Highest zone-center phonon (calculated without LO-TO splitting): theory against experiment

Lu2(CN2)3 (R-3c): calculated: SevenNet-l3i5 (machine-learned potential) 2292 cm⁻¹; r²SCAN 2274 cm⁻¹; HSE06 2308 cm⁻¹; PBEsol 2245 cm⁻¹ | measured: 2080 cm⁻¹ (infrared)
ZrS2 (P-3m1): calculated: r²SCAN+rVV10 328.4 cm⁻¹; PET-MAD-S 1.6+D3(BJ) (machine-learned potential) 324.5 cm⁻¹; HSE06+D3 346 cm⁻¹; LDA 329.1 cm⁻¹; vdW-DF-cx 326.3 cm⁻¹ | measured: 335 cm⁻¹ (Raman at room temperature); 332.7 cm⁻¹ (1T trigonal (phase I), powder, Raman scattering)
K2PtCl6-type K2SiH6: calculated: r²SCAN 1816 cm⁻¹; PBEsol 1749 cm⁻¹; PET-OMAD-S (machine-learned potential) 1738 cm⁻¹; LDA 1745 cm⁻¹ | measured: 1739 cm⁻¹ (powder, Raman)
Ca2CoWO6 (P21/c): calculated: r²SCAN+U 820 cm⁻¹ | measured: 825 cm⁻¹ (powder, Raman)
Sb2Te3 (R-3m): calculated: r²SCAN+rVV10 173.2 cm⁻¹; LDA 167.7 cm⁻¹; PBEsol+D3(BJ) 174.9 cm⁻¹; vdW-DF-cx 165.4 cm⁻¹; optB88-vdW 156.7 cm⁻¹ | measured: 165 cm⁻¹ (rhombohedral, Raman spectroscopy); 165.3 cm⁻¹ (rhombohedral layered tetradymite type, single crystal, 300 K, Raman spectroscopy)
CBrN (Pmmn): calculated: r²SCAN+D3(BJ) 2244 cm⁻¹; HSE06+D3 2332 cm⁻¹; PBEsol+D3(BJ) 2220 cm⁻¹; PET-OMat-S+D3(BJ) (machine-learned potential) 2220 cm⁻¹; rVV10 2163 cm⁻¹ | measured: 2190 cm⁻¹ (polycrystal, 78 K, Raman)
brucite-type H2FeO2: calculated: rev-vdW-DF2 3599 cm⁻¹ | measured: 3624 cm⁻¹ (powder, 295 K, infrared absorption)
orthorhombic FeS2: calculated: PBE 454.4 cm⁻¹; r²SCAN 457.1 cm⁻¹; PBEsol 481.5 cm⁻¹; LDA 493.9 cm⁻¹; PET-MAD-S 1.6+D3(BJ) (machine-learned potential) 456.7 cm⁻¹ | measured: 455 cm⁻¹ (Raman scattering)
TeBiBr (P3m1): calculated: r²SCAN+D4 161 cm⁻¹; r²SCAN+D3(BJ) 161.9 cm⁻¹; PET-OMat-S+D3(BJ) (machine-learned potential) 159.6 cm⁻¹; rev-vdW-DF2 156.1 cm⁻¹ | measured: 152 cm⁻¹ (ambient-pressure layered phase, BiTeI type, single crystal, 300 K, Raman spectroscopy)
Cs2PtF6 (P-3m1): calculated: PBEsol 572 cm⁻¹; r²SCAN 578 cm⁻¹; PBE 544 cm⁻¹ | measured: 590.7 cm⁻¹ (low-temperature Raman)
MgV2O5 (Cmcm): calculated: r²SCAN+U 1023 cm⁻¹; PBEsol+U 1009 cm⁻¹ | measured: 1002 cm⁻¹ (Raman scattering)
Sr2CuTeO6 (I4/m): calculated: r²SCAN+U 730 cm⁻¹; r²SCAN 711 cm⁻¹ | measured: 750.6 cm⁻¹ (polycrystal, 295 K, Raman)
RbAgC2 (P4/mmm): calculated: HSE06 2050 cm⁻¹; PBE0 2053 cm⁻¹; r²SCAN 2012 cm⁻¹; LDA 1998 cm⁻¹; PBEsol 1978 cm⁻¹ | measured: 1961 cm⁻¹ (powder, Raman)
CsCuC2 (P42/mmc): calculated: PBEsol 1953 cm⁻¹; r²SCAN 1985 cm⁻¹; r²SCAN+D3(BJ) 1990 cm⁻¹ | measured: 1945 cm⁻¹ (powder, Raman)
vacancy-ordered double perovskite Rb2WCl6 (Fm-3m): calculated: PBEsol 349.2 cm⁻¹ | measured: 348 cm⁻¹ (powder, Raman)
chalcopyrite ZnGeAs2: calculated: LDA 276.6 cm⁻¹; HSE06 278.5 cm⁻¹; PBEsol 268.3 cm⁻¹; BLYP 242.7 cm⁻¹; WC 272.1 cm⁻¹ | measured: 276 cm⁻¹ (room-temperature micro-Raman)